Calculated properties

Task: estimate the PET-OMat-S (machine-learned potential) result for orthorhombic La2IrNi2 (space group Immm).
Answer: formation enthalpy -0.5 eV per atom

Task: estimate the GGA-PBEsol result for triclinic Cs2KRbAgAuP2 (space group P1).
Answer: atomic volume 31 Å³/atom

Q: What does r2SCAN meta-GGA give for K2Pt3Se4 (space group Fmmm)?
A: The conduction-band effective mass is 0.57 m0.

Task: estimate the PET-OMAD-S+D3(BJ) (machine-learned potential) result for trigonal Al6P5As (space group P3m1).
Answer: C44 36.30 GPa, Poisson's ratio (Voigt–Reuss–Hill average) 0.290, Vickers hardness HV from an empirical formula 6.241 GPa, polycrystalline longitudinal sound velocity 7.241 km s⁻¹, shear sound speed (polycrystalline) 3.937 km s⁻¹ and Debye temperature derived from elastic moduli 479.1 K

Q: What does r2SCAN meta-GGA give for hexagonal GaZn5 (space group P-6m2)?
A: The atomic volume is 15 Å³/atom.

Task: estimate the r2SCAN meta-GGA result for tetragonal RbClF (space group I4/mmm) (constrained to the CsClF lattice).
Answer: minimum optical phonon frequency ω_min at the Γ point (imaginary modes negative) 44.22 cm^-1, mean clamped-ion dielectric constant 2.340, long-wavelength refractive index n∞ averaged over polarisation directions 1.530 and ne − no 0.402

Q: What does HSE06 hybrid DFT give for Zn2GaAl (space group C2/m) (at 16 GPa)?
A: The theoretical energy band gap is 0.0 eV.

Task: estimate the GGA-PBEsol result for NbIrPb (space group F-43m).
Answer: Poisson's ratio (Voigt–Reuss–Hill average) 0.349, polycrystalline longitudinal sound velocity 4.360 km s⁻¹, shear sound speed (polycrystalline) 2.098 km s⁻¹ and Debye temperature derived from elastic moduli 257.1 K

Q: What does HSE06 hybrid DFT give for tetragonal LaYIn2Sc4Te4 (space group I4mm)?
A: The electronic density of states near the Fermi level (within about 0.4 eV) is 0.625 states/eV per atom.

Task: estimate the r2SCAN meta-GGA result for tetragonal BaAuSiGe2 (space group I4mm).
Answer: density ρ 7.705 g/cc, average nearest-neighbor distance ⟨dNN⟩ 2.751 Å, a-axis length 4.638 Å, unit cell dimension c 10.17 Å and average distance from the Si site to its 5 nearest neighbors 2.624 Å

Q: What does GGA-PBEsol give for InS (space group Pnnm) (+1% biaxial strain in the (001) plane) (remark: without LO-TO splitting)?
A: The highest-frequency Γ mode without LO–TO splitting is 314 cm^-1.
Experiment gives unstrained InS (Pnnm) a highest zone-centre phonon of 317.6 cm⁻¹ (single crystal, 300 K, Raman scattering).

Q: What does HSE06 hybrid DFT give for monoclinic ordered In0.25Al0.75N (space group Pm)?
A: The theoretical direct band gap is 3.377 eV.

Q: What does DFT-LDA give for ScAgSe2 (space group R3m) (+1.5% uniaxial strain along [0001])?
A: The E_strain is 1.589 meV atom⁻¹ and the tension-positive uniaxial stress is 1.559 GPa.

Q: What does r2SCAN meta-GGA give for Ag2PdSn (space group P4/mmm) (remark: doubtful: the cell and its end members may not have kept one structure)?
A: The enthalpy of mixing ΔH_mix from the Pm-3m end members Pd3Sn and Ag3Sn is -5.817 meV atom⁻¹.

Task: estimate the r2SCAN meta-GGA result for CaO (quicklime) (+3% [110]/[001] shear strain).
Answer: minimum optical phonon frequency ω_min at the Γ point (imaginary modes negative) 289.4 cm^-1

Q: What does HSE06 hybrid DFT give for CdZnSe2 (space group R3m) (-2% biaxial strain in the (0001) plane)?
A: The theoretical direct band gap is 1.663 eV, the E_strain is 7.167 meV atom⁻¹ and the average in-plane stress (tensile positive) is -2.087 GPa.
In experiments on unstrained CdZnSe2 (alloy, F-43m), the band gap is 2.1 eV (experimental value quoted from Adachi's 2009 compilation).